DFT results

Ga6AlP5As2 in R3m was studied in r2SCAN+D3(BJ)-ATM (remark: doubtful: it includes the strain energy of another functional's geometry), where its energy of formation equals -0.52 eV per atom.

Within MACE-MPA-0 (machine-learned potential), TiTa2Ge2Si4 in C222 is found to have an energy of formation of -0.42 eV per atom.

B4AlP3As2 in R3m was studied in SCAN+rVV10 (remark: doubtful: it includes the strain energy of another functional's geometry), where its energy of formation equals -0.23 eV per atom.

Within r²SCAN, Na2AgCl3 in Immm is found to have an energy of formation of -1.61 eV per atom.

Within PBEsol, CuAl4Si in R-3m is found to have an energy of formation of -0.04 eV per atom.

Within HSE06, CaGaAlS4 in P4/nbm is found to have an energy of formation of -1.38 eV per atom.

Al2BiSbO8 in Immm was studied in HSE06, where its energy of formation equals -1.94 eV per atom.

Within LDA, Y3Ni2Ag in P4/mmm (remark: doubtful: it includes the strain energy of another functional's geometry) is found to have an energy of formation of -0.34 eV per atom.

MoReSi in P-62m was studied in PET-OMAD-S (machine-learned potential), where its energy of formation equals -0.24 eV per atom.

HfMn3CuZn in R3m was studied in PBEsol, where its energy of formation equals -0.05 eV per atom.

Within PBEsol, Mg5Si in P-62m is found to have an energy of formation of 0.05 eV per atom.

Within r2SCAN+rVV10, WRuCoNi in Pmmm is found to have an energy of formation of 0.02 eV per atom.

Within PBEsol, SrGeP2O8 in C2/m is found to have an energy of formation of -2.45 eV per atom.

Within LDA, RuPt3 in Pmmm (remark: doubtful: it includes the strain energy of another functional's geometry) is found to have an energy of formation of 0.03 eV per atom.

Li2HgSiSSe3 in Cm was studied in PET-MAD-S 1.6 (machine-learned potential), where its energy of formation equals -0.89 eV per atom.

ZrMo3S5Te3 in P3m1 was studied in r²SCAN (remark: doubtful: it includes the strain energy of another functional's geometry), where its energy of formation equals -0.78 eV per atom.

Within MACE-MPA-0 (machine-learned potential), Pt3C in R-3c is found to have an energy of formation of 0.41 eV per atom.

Within r²SCAN, ScTi in P-6m2 ((3,3) superlattice) (remark: doubtful) is found to have an energy of formation of 0.06 eV per atom.

Rb6H4IBr in C2/m was studied in PBEsol, where its energy of formation equals -0.68 eV per atom.

Within PET-OMAD-S (machine-learned potential), AgIn4AlSe8 in P-42m is found to have an energy of formation of -0.51 eV per atom.

Within PET-MAD-S 1.6 (machine-learned potential), MoSi5C6 in P3m1 is found to have an energy of formation of -0.16 eV per atom.

Within SevenNet-0 (machine-learned potential), Ca2Nb2O7 in Cmc21 is found to have an energy of formation of -2.87 eV per atom. In the lab, Ca2Nb2O7 (P21) shows a formation enthalpy of -3346 kJ/mol, or -3.153 eV/atom (298.15 K).

Within r²SCAN, CaSb2HfO6 in R3 (remark: doubtful) is found to have an energy of formation of -2.44 eV per atom.

Within r²SCAN, AlPt in Pmma is found to have an energy of formation of -0.99 eV per atom. As measured, AlPt (P213) has a formation enthalpy of -1.04 eV/atom (298 K).